Computed values

## Cs2BaPbBr6 (P4/mmm)
PBE results
calculated E_g (direct): 2.410 eV

## Ga3Al5N3As5 (Cm), +0.5% isotropic strain within the (100) plane
PBEsol results
longest Ga bond length in the first coordination shell: 2.625 Å
strain perpendicular to the (100) plane: -0.398 %

## PbZnTe2, sheet, +0.5% biaxial strain in its plane
PBE results
CBM depth below vacuum: 4.4 eV

## AgAu2In3 (P3m1)
RPBE results
near-Fermi-level density of states (DOS, window half-width ≈ 0.2 eV): 0.425 states/eV per atom

## Rb5Cl4I (P4/mmm)
r²SCANh results
calculated bandgap: 5.0 eV

## NbMoO4, two-dimensional structure, strained +1.2% along both in-plane axes
PBEsol results
work function: 7.3 eV

## RbCo2Ta3O10 (P4/mmm)
PBE+U results
magnetization M: 0.4 μB per atom

## Mn (Im-3m)
RPBE results
remark: not the ground state; doubtful: the cell isn't fully relaxed
atomic volume: 11 A^3/atom
measured: Mn (I-43m): volume 12.21 Å³/atom (298 K, diffraction)

## GeSiO4 (R-3m)
PBE results
a-axis length: 5.438 Å
c lattice constant: 26.97 Å
ρ: 2.376 g/cm^3
average nearest-neighbour interatomic distance: 1.660 Å

## Ti3Co3Ge2Si (P-6)
revPBE results
N(E_F): 0.828 states/eV per atom

## Fe5Ni (R-3m), +0.8% isotropic strain within the (11-20) plane
PBE results
c lattice constant: 19.13 Å
ρ: 6.767 g/cm^3
average nearest-neighbour interatomic distance: 2.372 Å
shortest Ni–neighbor distance in the first coordination shell: 2.377 Å
longest Ni bond length in the first coordination shell: 2.393 Å
strain perpendicular to the (11-20) plane: -1.293 %

## LaBi2 (Cmce)
PBEsol results
remark: without LO-TO splitting
highest Γ-point phonon frequency: 131 cm-1

## Bi2Te2Se, two-dimensional structure, strained +1.6% along both in-plane axes
PBE0@PBE results
IP: 6.1 eV

## NaBiF2Br2 (P4mm), -1% biaxial strain in the (001) plane
HSE06 results
calculated bandgap: 2.3 eV

## CoAg (R-3m), spin-paired calculation
RPBE results
atomic volume: 15 A^3/atom

## YGa2N3 (C2/c), constrained to the YSc2N3 lattice
r2SCAN results
orientationally averaged effective hole mass (harmonic average): 0.790 mₑ

## AlB3N2P2 (P3m1), -2.4% biaxial strain in the (0001) plane
r²SCAN+D3(BJ) results
a-axis length: 2.541 Å
c lattice constant: 14.78 Å
ρ: 3.002 g/cm^3
average nearest-neighbour interatomic distance: 1.811 Å
shortest P–neighbor distance in the first coordination shell: 2.016 Å
longest P bond length in the first coordination shell: 2.048 Å

## spinel-type Fe2AlO4
MS2 results
near-Fermi-level density of states (DOS, window half-width ≈ 0.4 eV): 0.329 states/eV per atom
DOS spin polarization near E_F: -99.84 %
largest local spin magnetic moment μ_spin: 3.867 Bohr magnetons

## HgZnS2 (P6_3mc)
PBEsol results
elastic stiffness coefficient c33: 123.3 GPa
elastic stiffness coefficient c44: 20.82 GPa
VRH Poisson's ratio: 0.348
aggregate compressional wave velocity V_P: 3.954 km/s
shear sound speed (polycrystalline): 1.909 km/s
θ_D^el: 227.7 K

## Ba2PdO3 (Immm)
LDA results
atomic volume: 17 A^3/atom
measured: volume 17.39 Å³/atom (diffraction)

## TiNbN2 (C2/m)
rSCAN results
atomic volume: 10 A^3/atom

## La2RuAlO6 (I4/m)
MS2 results
magnetization M: 0.1 μB per atom

## NaLaTi2O6 (Cmmm), constrained to the NaLaHf2O6 lattice
r2SCAN results
calculated bandgap: 1.8 eV

## GaAl3As4 (Amm2), -1.2% isotropic strain within the (100) plane
GFN1-xTB (tight binding) results
atomic volume: 22 A^3/atom